Sr₂SeBr₂ (space group C2/m, monoclinic) was studied in HSE06+D3, where its calculated band gap equals 4.43 eV.

Ru2Si (space group Fm-3m) was studied in HSEsol, where its calculated band gap equals 0.00 eV.

Within MACE-MPA-0 (machine-learned potential), LiBa₂RuO₆ (lithium barium ruthenium oxide) (space group Fm3̄m, cubic) is found to have a formation energy of -2.01 eV/atom.

LaAgCuIn3 (space group P-6m2) was studied in HSE06 (remark: doubtful: it includes the strain energy of another functional's geometry), where its formation energy equals -0.35 eV/atom.

Within HSE06, Pt2SSe (space group P-4m2) (-3% uniaxial strain along [110], other dimensions held) is found to have a mean distance to the nearest neighbour of 2.335 Å, a shortest distance from S to its first shell of neighbours of 2.315 Å and a longest distance from S to its first shell of neighbours of 2.315 Å.

Within r2SCAN, Be₄SO₃ (space group Amm2, orthorhombic) is found to have a calculated band gap of 3.52 eV.

Within PBEsol, Zr₄N (zirconium nitride) (space group Cmmm, orthorhombic) is found to have a volume of 18.9 Å³/atom.

Ba₂InO₃F (space group P4/nmm, tetragonal) was studied in PBEsol, where its static dielectric constant equals 25.8.

Within PBEsol, Na2PH (space group I4mm) is found to have a static dielectric constant of 8.4.

In2Ga2As3Sb (space group P3m1) (at 0.5 GPa) was studied in r2SCAN, where its lowest optical phonon at the zone centre (negative if imaginary) equals 30.07 cm⁻¹.

Within r2SCAN, Cs5AgO2Te (space group P4/mmm) is found to have an electron effective mass of 0.58 m_e.

Within r2SCAN-L, AgCuSb (silver copper antimonide) (space group F4̄3m, cubic) is found to have a calculated band gap of 0.00 eV.

Within MS-B86bl, Ti₂NbC₂Si (space group P6̄m2, hexagonal) is found to have a volume of 12.3 Å³/atom.

Cu2ZnSnS4 (space group I-4) (-1.5% uniaxial strain along [001]) was studied in HSE06, where its calculated band gap equals 1.29 eV.

Within MACE-MPA-0 (machine-learned potential), In5Al3Sb8 (space group Cm) is found to have a shear modulus (Hill average) of 19.32 GPa, a Young's modulus (Hill average) of 50.56 GPa, a Poisson's ratio (Hill average) of 0.308, a Vickers hardness (empirical estimate) of 2.918 GPa, a longitudinal speed of sound in a polycrystal of 3.721 km/s and a transverse speed of sound in a polycrystal of 1.959 km/s.

Within HSEsol, CuBiW₂O₈ (copper bismuth tungsten oxide) (space group P1, triclinic) is found to have a calculated band gap of 2.51 eV. Measurements on it find a band gap of 1.97 eV (powder, band-edge photoluminescence).

Within LDA, AgInTe₂ (silver indium telluride) (space group P4̄m2, tetragonal) is found to have an energy relative to the I-42d structure of 9.74 meV/atom.

SrSiSO₆ (space group P312, trigonal) was studied in SevenNet-l3i5+D3(BJ) (machine-learned potential) (remark: without LO-TO splitting), where its highest zone-center phonon equals 880 cm-1.

Within r2SCAN, CdHg₃SSe₃ (space group Pm, monoclinic) is found to have a mean distance from Cd to its 4 nearest neighbours of 2.626 Å and a mean distance from Hg to its 4 nearest neighbours of 2.653 Å.

Within HSE06, Li5PO (space group P4/mmm) is found to have an electron effective mass of 0.47 m_e.

Within mBEEF, Ba₂AuN (barium gold nitride) (space group R3m, rhombohedral) is found to have a hole mass (harmonic mean over directions) of 1.345 m_e.

AlSiP (space group R3m) was studied in SevenNet-0 (machine-learned potential), where its formation energy equals -0.37 eV/atom.

Hf₂Ti₂SSe₇ (space group P3m1, trigonal) (-1% (0001) biaxial strain) was studied in HSE06+D3(BJ), where its volume equals 21.4 Å³/atom.

AlAu (space group P-3m1) (2 + 2 superlattice) was studied in WC, where its density of states within about 0.4 eV of the Fermi level equals 0.365 states/eV per atom.